Calculated properties

Within PBE0@PBE, HfS3 (space group P21/m) is found to have a calculated Eg^dir of 2.732 eV. In experiments on HfS3 (monoclinic ZrSe3-type, P21/m), the smallest direct gap is 2.3 eV (nanostructure, UV-vis-NIR absorption). Within DFT-r2SCAN, neutral V_C in Zr2CS MAX phase (32-atom cell, chemical potentials of the pure elements) is found to have a formation energy E_f of 3.5 eV. Within DFT-PBEsol, the (11-20) surface plane of Pb5SeTe4 (space group R-3m) (6.8 Å slab) is found to have an average nearest-neighbor distance ⟨dNN⟩ of 3.069 Å, a separation of the film's two opposite outermost atomic planes of 4.492 Å and a shortest nearest-neighbor distance of 2.931 Å. Within DFT (LDA), the (010) surface plane of TiMo2 (space group P21/m) (11.0 Å slab) is found to have a density of states within about 0.2 eV of the Fermi energy of 1.022 states/eV per atom. The (11-20) surface plane of WMo6 (space group R-3) (11.7 Å slab) was studied in DFT-PBE (remark: doubtful: it includes the strain energy of another functional's geometry), where its E_surf equals 3.1 J/m2. Within DFT (LDA), a sheet of PbGeS2 (remark: doubtful: the cell and its end members may not have kept one structure) is found to have a mixing energy relative to isostructural PbS and GeS sheets of 29.70 meV atom⁻¹. BaSrHfZrO6 (space group Cm) was studied in DFT (LDA), where its enthalpy of formation equals -3.9 eV atom⁻¹. Within DFT-PBE, neutral Sn_Ge in Si3GeSn2 (space group P3m1) (supercell size: 24 atoms) is found to have a density of states within about 0.4 eV of the Fermi energy of 0.046 states/eV per atom. Within DFT-HSE06, an atomically thin sheet of InTe (space group R3m) (N = 2 layers) is found to have a calculated Eg^dir of 1.683 eV. When InTe (P63/mmc) is measured, the band gap is 1.8 eV (film, 2 layers, scanning tunnelling spectroscopy). An atomically thin sheet of HfS2 (space group P63mc) (N = 4 layers) was studied in PBE+D3(BJ) (remark: doubtful), where its electron affinity χ equals 5.2 eV. Br_S in MgCd3S4 (space group P-43m) (1 of 16 replaced) was studied in DFT-PBE, where its lattice parameter a equals 5.924 Å, its ⟨dNN⟩ (dopant site, 4-fold coordination) equals 2.875 Å and its relative change in mean atomic volume equals 2.777 %. A sheet of orthorhombic GeS (space group Pnma) (4 layers) was studied in rVV10, where its calculated energy gap equals 1.5 eV. Measurements on GeS (Pnma) find a band gap of 1.6 eV (nanostructure, 60 layers, absorption edge).